Crystal, Space group, Theory, Volume [A^3/atom], experimental value
cubic CsHf2V3O12, #198, r2SCAN meta-GGA, 17.2, -
monticellite (CaMgSiO4), #62, r2SCAN meta-GGA, 12.1, volume 12.20 Å³/atom (diffraction)